L12 NbRu₃, -2.4% biaxial strain in the (001) plane
functional: DFT-PBEsol
density: 11.77 g/cm³
mean distance to the nearest neighbour: 2.657 Å
shortest distance from Nb to its first shell of neighbours: 2.657 Å
longest distance from Nb to its first shell of neighbours: 2.728 Å
strain normal to the (001) plane: 2.767 %

cubic BaZrO3 in Pm-3m, +1.6% biaxial strain in the (110) plane
functional: DFT-PBE
density: 5.914 g/cm³
mean distance to the nearest neighbour: 2.298 Å
shortest distance from Ba to its first shell of neighbours: 2.964 Å
longest distance from Ba to its first shell of neighbours: 3.043 Å
strain normal to the (110) plane: -1.040 %
measured: unstrained BaZrO3 (cubic, Pm-3m): density 6.26 g/cm³ (theoretical (X-ray) density)

α-tin(II) oxide
functional: r²SCAN+D3(BJ)
density: 6.497 g/cm³
mean distance to the nearest neighbour: 2.221 Å
lattice constant a: 3.800 Å
lattice constant c: 4.768 Å
mean distance from the Sn site to its 4 nearest neighbours: 2.221 Å
measured: density 6.446 g/cm³ (tetragonal, 273 K), a = 3.802, c = 4.836 Å (litharge type (B10), 299 K)

neodymium copper oxide (Nd₂CuO₄) in I4/mmm
functional: DFT (LDA)
density: 8.014 g/cm³
mean distance to the nearest neighbour: 2.128 Å
lattice constant a: 3.855 Å
lattice constant c: 11.60 Å
mean distance from the Nd site to its 4 nearest neighbours: 2.279 Å
measured: density 7.3 g/cm³ (tetragonal), a = 3.944, c = 12.169 Å (tetragonal T' structure, single crystal, neutron diffraction)

AuFe₃La₂Si₄ in P4̄m2
functional: DFT (LDA)
remark: not the ground state
density: 7.765 g/cm³
mean distance to the nearest neighbour: 2.482 Å
lattice constant a: 4.028 Å
lattice constant c: 9.948 Å
mean distance from the Fe site to its 4 nearest neighbours: 2.306 Å

dilithium carbonate (Li₂CO₃) in C2/m
functional: DFT-PBE
density: 2.168 g/cm³
mean distance to the nearest neighbour: 1.556 Å
lattice constant a: 8.696 Å
lattice constant b: 4.894 Å
lattice constant c: 5.429 Å
β of the conventional cell: 101.6 °
measured: Li2CO3 (monoclinic, C2/c): density 2.11 g/cm³

diplatinum silicide (Pt₂Si) in P6₃/mmc
functional: DFT-PBEsol
density: 15.90 g/cm³
mean distance to the nearest neighbour: 2.495 Å
lattice constant a: 4.058 Å
lattice constant c: 6.124 Å
mean distance from the Pt site to its first shell of neighbours: 2.786 Å
measured: Pt2Si (α, ZrH2 type, I4/mmm): density 15.196 g/cm³ (at 34 at.% Si, X-ray density)

CsAu2Br3 in Cmcm
functional: DFT-PBE
density: 5.844 g/cm³
mean distance to the nearest neighbour: 2.852 Å
lattice constant a: 10.94 Å
lattice constant b: 14.09 Å
lattice constant c: 5.654 Å
mean distance from the Br site to its first shell of neighbours: 2.843 Å

MAX-phase CGeNb₂
functional: DFT-r2SCAN
density: 7.816 g/cm³
mean distance to the nearest neighbour: 2.338 Å
lattice constant a: 3.262 Å
lattice constant c: 12.47 Å
mean distance from the Ge site to its 12 nearest neighbours: 2.989 Å
measured: density 7.7 g/cm³ (theoretical density from lattice parameters), a = 3.232, c = 12.591 Å (293 K, powder XRD)

TiSiC2 in Cm, Pm order with 50% unlike pairs
functional: DFT-PBEsol
density: 3.582 g/cm³
mean distance to the nearest neighbour: 1.927 Å

AlBi₂O₆Ru in Pmm2
functional: DFT-PBE
density: 8.645 g/cm³
mean distance to the nearest neighbour: 2.004 Å
lattice constant a: 3.912 Å
lattice constant b: 7.788 Å
lattice constant c: 4.047 Å
mean distance from the Al site to its 5 nearest neighbours: 1.908 Å

Ge₃O₈Zr in C222
functional: DFT-PBE
density: 5.118 g/cm³
mean distance to the nearest neighbour: 1.931 Å
lattice constant a: 5.397 Å
lattice constant b: 9.707 Å
lattice constant c: 5.414 Å
mean distance from the Ge site to its 6 nearest neighbours: 1.937 Å

B2 OsTi
functional: DFT-PBE
density: 13.36 g/cm³
mean distance to the nearest neighbour: 2.679 Å
lattice constant a: 3.093 Å
mean distance from the Ti site to its 8 nearest neighbours: 2.679 Å
measured: a = 3.081 Å (B2)

AsIn₆P₅ in Cm
functional: DFT-r2SCAN
density: 4.859 g/cm³
mean distance to the nearest neighbour: 2.562 Å
lattice constant a: 18.29 Å
lattice constant b: 4.199 Å
lattice constant c: 8.398 Å
β of the conventional cell: 103.3 °

bismuth oxysulphide (Bi₂O₂S) in I4/mmm
functional: DFT-PBE
density: 8.798 g/cm³
mean distance to the nearest neighbour: 2.511 Å
lattice constant a: 3.871 Å
lattice constant c: 12.14 Å
mean distance from the S site to its 20 nearest neighbours: 3.512 Å

P₂ScTa in P3̄m1
functional: DFT-PBEsol
density: 7.048 g/cm³
mean distance to the nearest neighbour: 2.527 Å